Zr<sub>3</sub>Co (space group Pnma, No. 62) by r²SCAN => volume 20.1 Å³/atom; vs experimental value: Zr3Co (Cmcm): volume 19.83 Å³/atom (diffraction)
Li<sub>3</sub>NbO<sub>4</sub> (lithium orthoniobate) (space group I-42m, No. 121) by HSE => calculated band gap 7.10 eV
As<sub>2</sub>S<sub>5</sub> (arsenic pentasulfide) (space group Fdd2, No. 43), (1 1 0) face by r2SCAN+rVV10 (remark: perhaps lowered by a distortion) => surface energy 0.29 J/m2
GaMoO3 (space group C2/c) by r2SCAN+U => lowest optical vibration at Γ 96 cm⁻¹
Ag₁₅AlSn₇TcSe₈S₁₆ (space group #1) by r2SCAN+rVV10 => bulk modulus 44 GPa
CdB4O7 (space group Pmn21) by r²SCAN => density 4.59 g/cm³, energy above competing phases 41 meV/atom, cohesive energy 6.18 eV/atom
Ta<sub>2</sub>NbN<sub>3</sub> (space group P-62m, No. 189), (10-10) face by the study of adsorption in the RPA (on RPBE's orbitals and structures) => energy of CO on one atom less that at its best other site, in the RPA -0.18 eV
ordered AlSe<sub>0.25</sub>S<sub>0.75</sub> (space group P6<sub>3</sub>/mmc, No. 194) by r2SCAN+rVV10 => formation energy -0.96 eV/atom
Li2CuPS4 (space group I-4), Ni on Cu's site by r2SCAN, against HSE06's band edges => defect's donor level, below the conduction-band bottom 2.28 eV, defect's acceptor level, above the valence-band top 2.24 eV, defect's deepest level, from the nearer band edge 1.10 eV, peak energy of the acceptor's emission 1.95 eV, defect's classical barrier to capture 3.19 eV
AgTe (space group Pmmn), (102) surface by r2SCAN+D4 => surface energy 0.29 J/m2
MgAlSbTe (space group Pca2<sub>1</sub>, No. 29) by HSE => calculated least direct gap 2.55 eV, calculated band gap with spin-orbit coupling 2.25 eV
Sr<sub>5</sub>O<sub>2</sub>(AsO<sub>3</sub>)(AsO<sub>4</sub>) (space group P1, No. 1), (0 1 0) face by r²SCAN => surface energy 0.66 J/m2
GaAlGeO<sub>5</sub> (space group P2<sub>1</sub>/c, No. 14) by r²SCAN => formation energy -2.31 eV/atom
Ag2CdSiTeS3 (space group Cm) by r2SCAN+rVV10 => formation energy -0.44 eV/atom
Zn<sub>2</sub>PtO<sub>4</sub> (space group Cm, No. 8), (1 0 -1) face by r²SCAN (remark: may be polar) => surface energy 1.44 J/m2
TlAg<sub>6</sub>Cu<sub>6</sub>Al<sub>11</sub>S<sub>24</sub> (space group C2, No. 5), temperature: 300, carriers: electrons, doping: 19 by AMSET in r2SCAN with spin-orbit coupling => mobility of electrons at 300 K by AMSET 52 cm²/(V s), Seebeck coefficient with 10¹⁹ electrons per cm³ at 300 K by AMSET -205 μV/K, peak power factor with electrons at 300 K by AMSET 2.4 μW/(cm K²)
Ra<sub>2</sub>ScZrO<sub>5</sub>F (space group P4mm, No. 99) by HSE => formation energy -3.40 eV/atom
CaLaGe<sub>3</sub> (space group Cmcm, No. 63) by a learned potential, on a structure that the potential relaxed and DFT didn't => volume by a learned potential, on a structure that it relaxed and DFT didn't 23.90 Å³ per atom, formation energy by a learned potential, on a structure that it relaxed and DFT didn't -0.667 eV per atom, energy above rivals by a learned potential, on a structure that it relaxed and DFT didn't 57 meV per atom
BaSc2O (space group Pm) by r²SCAN => shear modulus 20 GPa, Young's modulus 49 GPa
Ta<sub>3</sub>Re<sub>3</sub>N (space group Fd-3m, No. 227) by r²SCAN => bulk modulus 316 GPa
Rh2Th2O7 (space group Fd-3m) by r2SCAN+U => bulk modulus 211 GPa
ScGa<sub>3</sub> (space group P6<sub>3</sub>/mmc, No. 194), (10-11) face by r²SCAN (remark: perhaps lowered by a distortion) => surface energy 0.93 J/m2
SrLa<sub>2</sub>Cu<sub>2</sub>O<sub>7</sub> (space group I4/mmm, No. 139), neutral vacancy on the oxygen sublattice by r²SCAN => change of the net moment by a vacancy 0.00 μB
RbNbO<sub>3</sub> (rubidium niobate) (space group R3m, No. 160), ion: O, by: vacancy, directions: 3 by PBEsol (on a learned potential's structures, which DFT didn't relax again where its forces were small, with any size correction from that potential's own relaxations) (remark: here with no correction for the supercell's size) => migration barrier for O by vacancies in all three directions 0.58 eV